First-principles data

We ran G₀W₀@r2SCAN on Te2O5 (P21) and found that its calculated band gap by G0W0 is 3.89 eV.
We ran G₀W₀@r2SCAN on Li2HgSiO4 (Pmn21) and found that its calculated band gap by G0W0 is 3.78 eV.
We ran G₀W₀@r2SCAN on rock-salt PbTe (No. 225) and found that its calculated band gap by G0W0 is 1.24 eV. As measured, it has a band gap of 0.3 eV (rock-salt).
We ran G₀W₀@r2SCAN on HeBa3In2O6 (I4/mmm) and found that its calculated band gap by G0W0 is 3.82 eV.
When tetragonal MgAl2SiN4 (No. 121) is calculated with G₀W₀@r2SCAN, the calculated band gap by G0W0 is 5.29 eV.
When Ba2Sn3O8 (C2/m) is calculated with G₀W₀@r2SCAN, the calculated band gap by G0W0 is 4.43 eV.
We ran G₀W₀@r2SCAN on tetragonal MgAl2GeN4 (No. 121) and found that its calculated band gap by G0W0 is 5.37 eV.
When NbBO4 (I41/amd) is calculated with G₀W₀@r2SCAN, the calculated band gap by G0W0 is 4.41 eV.
We ran G₀W₀@r2SCAN on ZnTe (F-43m) (against: water) and found that its calculated band gap by G0W0 is 2.65 eV. Experiment gives it a band gap of 2.25 eV (zinc blende).
When SrTeO4 (Pbcn) is calculated with G₀W₀@r2SCAN, the calculated band gap by G0W0 is 5.45 eV.
When monoclinic BaPbO2 (No. 15) (atoms: as cut, against: Si) is calculated with G₀W₀@r2SCAN, the calculated band gap by G0W0 is 2.89 eV.
We ran G₀W₀@r2SCAN on tetragonal ordered Mg0.2Cd0.8S (No. 82) and found that its calculated band gap by G0W0 is 2.91 eV.
We ran G₀W₀@r2SCAN on orthorhombic BaSm2Se4 (No. 62) (remark: 4f levels left out) and found that its calculated band gap by G0W0 is 2.69 eV.
When orthorhombic K2GeAs2 (No. 72) is calculated with G₀W₀@r2SCAN, the calculated band gap by G0W0 is 1.97 eV.
When rhombohedral Ag2HgI2 (No. 166) is calculated with G₀W₀@r2SCAN, the calculated band gap by G0W0 is 2.39 eV.
When monoclinic Sc2GeTe4 (No. 12) is calculated with G₀W₀@r2SCAN, the calculated band gap by G0W0 is 0.99 eV.
When orthorhombic Tb3NbO7 (No. 63) is calculated with G₀W₀@r2SCAN (remark: 4f levels left out), the calculated band gap by G0W0 is 4.83 eV.
When MgHg4Te5 (I-4) is calculated with G₀W₀@r2SCAN, the calculated band gap by G0W0 is 0.61 eV.
When orthorhombic BiGaO3 (No. 54) is calculated with G₀W₀@r2SCAN, the calculated band gap by G0W0 is 3.49 eV.
When cubic Cs3SbSe3 (No. 198) is calculated with G₀W₀@r2SCAN, the calculated band gap by G0W0 is 4.01 eV.
When orthorhombic LuScO3 (No. 73) is calculated with G₀W₀@r2SCAN, the calculated band gap by G0W0 is 6.31 eV.
When Mg3CdTe4 (P-4m2) is calculated with G₀W₀@r2SCAN, the calculated band gap by G0W0 is 3.39 eV. Experiment gives Mg3CdTe4 (alloy, F-43m) a band gap of 2.8 eV (film).
We ran G₀W₀@r2SCAN on rutile SnO2 (No. 136) and found that its calculated band gap by G0W0 is 3.41 eV. Measurements on it find a band gap of 3.6 eV (tetragonal).
We ran G₀W₀@r2SCAN on HfTeSe4 (Cmc21) and found that its calculated band gap by G0W0 is 0.79 eV.
We ran G₀W₀@r2SCAN on triclinic Li2C2H2N10·3H2O (No. 2) and found that its calculated band gap by G0W0 is 7.08 eV.
When orthorhombic SnO (No. 64) is calculated with G₀W₀@r2SCAN, the calculated band gap by G0W0 is 2.38 eV. Experiment gives SnO (P4/nmm) a band gap of 0.7 eV.
When AlGePo (P-3m1) is calculated with G₀W₀@r2SCAN, the calculated band gap by G0W0 is 1.08 eV.
We ran G₀W₀@r2SCAN on RbBiTe2 (R-3m) (atoms: as cut) and found that its calculated band gap by G0W0 is 1.77 eV.
When orthorhombic SrZrO3 (No. 62) is calculated with G₀W₀@r2SCAN, the calculated band gap by G0W0 is 5.93 eV.
We ran G₀W₀@r2SCAN on Li2CaTiO4 (I-42m) and found that its calculated band gap by G0W0 is 7.27 eV.
When monoclinic Ba5SiO4Br6 (No. 15) is calculated with G₀W₀@r2SCAN, the calculated band gap by G0W0 is 7.01 eV.
We ran G₀W₀@r2SCAN on orthorhombic Rb2PtTe2 (No. 71) and found that its calculated band gap by G0W0 is 2.10 eV.